ZnPb₃STe₂Se in Pm, uniaxial strain ∥ [001]: +1.2% by HSE06 -> unit-cell parameter a 7.536 Å, unit cell dimension b 4.365 Å, c 7.842 Å, crystallographic density Dx 6.920 g/cc, average nearest-neighbor distance 2.708 Å, shortest center-to-vertex distance in the S coordination polyhedron 2.775 Å
AlZnScO₄ in R3m by r2SCAN -> unit-cell parameter a 3.221 Å, c 25.31 Å, crystallographic density Dx 4.409 g/cc, average nearest-neighbor distance 1.927 Å, shortest center-to-vertex distance in the Al coordination polyhedron 1.860 Å, largest Al–ligand distance in the first coordination shell 1.881 Å
CuZr2Sb3 in P-4m2 by r2SCAN -> unit-cell parameter a 3.926 Å, c 8.632 Å, crystallographic density Dx 7.628 g/cc, average nearest-neighbor distance 2.889 Å [experiment: a = 3.94 Å (powder X-ray diffraction)]
SnPtRh₂ in P4/mmm by r2SCAN -> unit-cell parameter a 4.003 Å, c 3.860 Å, crystallographic density Dx 13.95 g/cc, average nearest-neighbor distance 2.781 Å
Zn₂CdBeS₄ in R3m, under biaxial strain of +1.5% in the (0001) plane by r2SCAN -> unit-cell parameter a 3.845 Å, c 37.53 Å, crystallographic density Dx 3.945 g/cc, average nearest-neighbor distance 2.280 Å, shortest center-to-vertex distance in the S coordination polyhedron 2.078 Å, largest S–ligand distance in the first coordination shell 2.514 Å
MnTe in F4̄3m by HSE06 -> unit-cell parameter a 6.419 Å, crystallographic density Dx 4.584 g/cc, average nearest-neighbor distance 2.780 Å, average bond length from Mn to its 4 closest atoms 2.780 Å [experiment: a = 6.338 Å (α, zinc blende, 298 K); MnTe (α, NiAs type, P63/mmc): density = 6.14 g/cm³ (from older lattice constants, X-ray lattice constants)]
InNiIrSc in F4̄3m by r2SCAN -> unit-cell parameter a 6.351 Å, crystallographic density Dx 10.65 g/cc, average nearest-neighbor distance 2.750 Å
TaLaO₄ in Cmc2₁, uniaxial strain ∥ [010]: +1% by r2SCAN -> unit-cell parameter a 3.950 Å, unit cell dimension b 14.86 Å, c 5.630 Å, crystallographic density Dx 7.715 g/cc, average nearest-neighbor distance 2.025 Å, shortest center-to-vertex distance in the La coordination polyhedron 2.392 Å [experiment: TaLaO4 (Cmc21): a = 3.948, b = 14.688, c = 5.679 Å (diffraction, on the paper's own axes)]
Al₂BAs₃ in P3m1, uniaxial strain ∥ [0001]: +0.5% by r2SCAN -> unit-cell parameter a 3.809 Å, c 9.527 Å, crystallographic density Dx 4.015 g/cc, average nearest-neighbor distance 2.272 Å, shortest center-to-vertex distance in the B coordination polyhedron 2.083 Å, largest B–ligand distance in the first coordination shell 2.296 Å
ordered SrNiRuSi₁.₅Ge₀.₅ in C2, under biaxial strain of -0.75% in the (001) plane by r2SCAN -> unit-cell parameter a 5.665 Å, unit cell dimension b 10.80 Å, c 5.727 Å, crystallographic density Dx 6.175 g/cc, average nearest-neighbor distance 2.504 Å, shortest center-to-vertex distance in the Ru coordination polyhedron 2.324 Å
LaAgOSe in P4/nmm by r2SCAN -> unit-cell parameter a 4.129 Å, c 9.420 Å, crystallographic density Dx 7.068 g/cc, average nearest-neighbor distance 2.582 Å, shortest center-to-vertex distance in the O coordination polyhedron 2.392 Å, largest O–ligand distance in the first coordination shell 2.392 Å [experiment: a = 4.125, c = 9.3 Å]
PtSSe in P3m1, at p = 6 GPa by r2SCAN+D3(BJ) -> unit-cell parameter a 3.631 Å, c 18.36 Å, crystallographic density Dx 9.703 g/cc, average nearest-neighbor distance 2.430 Å, shortest center-to-vertex distance in the S coordination polyhedron 2.395 Å, largest S–ligand distance in the first coordination shell 2.404 Å
InSc₂N₃ in P3̄m1, at p = 2 GPa by r2SCAN -> unit-cell parameter a 3.229 Å, c 7.813 Å, crystallographic density Dx 5.806 g/cc, average nearest-neighbor distance 2.259 Å, shortest center-to-vertex distance in the N coordination polyhedron 2.243 Å, largest N–ligand distance in the first coordination shell 2.311 Å
TlKRb₂I₄ in P2/m, uniaxial strain ∥ [100]: -1.2% by r2SCAN -> unit-cell parameter a 8.756 Å, unit cell dimension b 5.131 Å, c 8.922 Å, crystallographic density Dx 4.053 g/cc, average nearest-neighbor distance 3.582 Å, shortest center-to-vertex distance in the Tl coordination polyhedron 3.554 Å
CoLuPO in P4/nmm, under biaxial strain of +0.75% in the (001) plane by r2SCAN -> unit-cell parameter a 3.800 Å, c 7.688 Å, crystallographic density Dx 8.402 g/cc, average nearest-neighbor distance 2.191 Å, shortest center-to-vertex distance in the P coordination polyhedron 2.195 Å, largest P–ligand distance in the first coordination shell 2.195 Å
HfTaGaC in P-3m1, +0.5% biaxial strain in the (11-20) plane by r2SCAN -> unit-cell parameter a 3.204 Å, c 13.78 Å, crystallographic density Dx 12.01 g/cc, average nearest-neighbor distance 2.374 Å, shortest center-to-vertex distance in the Hf coordination polyhedron 2.240 Å, largest Hf–ligand distance in the first coordination shell 2.247 Å
In₂Ir in I4/mcm by PBEsol -> unit-cell parameter a 6.423 Å, c 5.712 Å, crystallographic density Dx 11.89 g/cc, average nearest-neighbor distance 2.774 Å
Ba4As in Pm-3m by r2SCAN -> unit-cell parameter a 6.564 Å, crystallographic density Dx 3.665 g/cc, average nearest-neighbor distance 3.554 Å
AlRu₄Ti₃ in R3̄m by r2SCAN -> unit-cell parameter a 4.312 Å, c 21.04 Å, crystallographic density Dx 8.454 g/cc, average nearest-neighbor distance 2.608 Å
ordered Ga₀.₇₅Al₀.₂₅As in P4̄m2 by r2SCAN -> unit-cell parameter a 4.011 Å, c 11.33 Å, crystallographic density Dx 4.881 g/cc, average nearest-neighbor distance 2.454 Å
Al₂GaN₃ in P3̄m1, at p = 4 GPa by r2SCAN -> unit-cell parameter a 2.884 Å, c 7.073 Å, crystallographic density Dx 5.400 g/cc, average nearest-neighbor distance 2.029 Å, shortest center-to-vertex distance in the N coordination polyhedron 2.017 Å, largest N–ligand distance in the first coordination shell 2.078 Å
Sc₃La₂P₄As in Imm2, under biaxial strain of +0.8% in the (010) plane by r2SCAN -> unit-cell parameter a 4.031 Å, unit cell dimension b 5.717 Å, c 20.16 Å, crystallographic density Dx 4.371 g/cc, average nearest-neighbor distance 2.791 Å, shortest center-to-vertex distance in the As coordination polyhedron 2.736 Å
ZnCu₂SiS₂Te₂ in Fmm2 by HSE06 -> unit-cell parameter a 7.859 Å, unit cell dimension b 8.108 Å, c 11.25 Å, crystallographic density Dx 5.002 g/cc, average nearest-neighbor distance 2.335 Å, average bond length from S to its 4 closest atoms 2.333 Å
3C-SiC by r2SCAN -> unit-cell parameter a 4.356 Å, crystallographic density Dx 3.221 g/cc, average nearest-neighbor distance 1.886 Å, shortest center-to-vertex distance in the C coordination polyhedron 1.886 Å, largest C–ligand distance in the first coordination shell 1.886 Å [experiment: a = 4.36 Å (β, cubic, 300 K), density = 3.21 g/cm³ (β, cubic, theoretical)]